Measurements on unstrained WO2 (P21/c) find a volume of 11.09 Å³/atom (diffraction). With MS-B86bl, we obtain for tungsten dioxide (space group Fm-3m) (under biaxial strain of -1% in the (001) plane) an average volume per atom of 10.0 Å^3/atom.
Calculations on ZnIn4P4Se (space group R3m) with PET-OMat-S (machine-learned potential) yield an average volume per atom of 26.0 Å^3/atom.
With r2SCAN, we obtain for TaHfWMo (space group F-43m) an average volume per atom of 17.4 Å^3/atom.
Calculations on GeS2O8 (space group C2/m) with LDA yield an average volume per atom of 12.1 Å^3/atom.
In experiments on unstrained Ag3PS4 (Pmn21), the volume is 21.32 Å³/atom (diffraction). With PET-MAD-S 1.6 (machine-learned potential), we obtain for silver tetrathiophosphate (space group P-43m) (under biaxial strain of +1% in the (111) plane) an average volume per atom of 22.1 Å^3/atom.
With SevenNet-0 (machine-learned potential), we obtain for YCu5Sb (space group P4/mmm) an average volume per atom of 17.3 Å^3/atom.
With TPSS, we obtain for TaNiGa (space group F-43m) (-2% biaxial strain in the (001) plane) an average volume per atom of 15.1 Å^3/atom.
With PET-OMat-S (machine-learned potential), we obtain for MgAgNiAl (space group F-43m) an average volume per atom of 15.0 Å^3/atom.